DFT results

Compound  Symmetry  System  Theory  Average volume per atom [Å^3/atom]  experiment
CsF<sub>6</sub>RbS  P3m1, #156  -  hybrid DFT (HSE06)  18.1  -
BrKO<sub>2</sub>Se  P2<sub>1</sub>/m, #11  -  DFT-PBEsol  24.0  -
ordered Hg<sub>0.8</sub>Cd<sub>0.2</sub>Se<sub>0.4</sub>Te<sub>0.6</sub>  Imm2, #44  +0.5% equibiaxial strain in (010)  DFT-PBEsol  32.2  -
AsCdCs  C2/m, #12  -  r²SCAN+D3(BJ)  35.2  -
HfTiMoPt  P4mm  -  hybrid DFT (HSE06)  16.8  -
Au<sub>4</sub>CuSi  Cmmm, #65  -  DFT (r2SCAN)  15.9  -
O<sub>12</sub>Tl<sub>6</sub>W  R-3, #148  -  SCAN+rVV10  13.5  -
Sc<sub>2</sub>Se<sub>3</sub> (scandium sesquiselenide)  P2<sub>1</sub>/m, #11  -  r²SCAN+D3(BJ)-ATM  24.3  -
CuHfSi<sub>2</sub>  P4/nmm, #129  +1.2% equibiaxial strain in (001)  r²SCAN+SOC  15.2  -
CaLa<sub>2</sub>NPt  P4/mmm, #123  -  DFT-PBEsol  22.7  -
L1₁-ordered CuPt  -  at 6 GPa  MEAM (force field)  13.4  -
N<sub>4</sub>TiVZr<sub>2</sub>  P3m1, #156  -  HISS  10.3  -
GeTe<sub>2</sub> (germanium ditelluride)  P-3m1, #164  -  DFT (LDA)  26.6  -
ordered Mg<sub>0.6</sub>Zn<sub>0.4</sub>S<sub>0.2</sub>Te<sub>0.8</sub>  Cm, #8  -  DFT-PBEsol  28.8  -
titanium(IV) oxide-II  Pbcn, #60  under uniaxial strain of -1.2% in the [010] direction  SevenNet-0 (machine-learned potential)  10.5  unstrained TiO2 (P42/mnm): volume 10.41 Å³/atom (diffraction)
PdGa  Pm-3m  -  r²SCAN+rVV10  14.5  PdGa (P213): volume 14.68 Å³/atom (295 K, diffraction)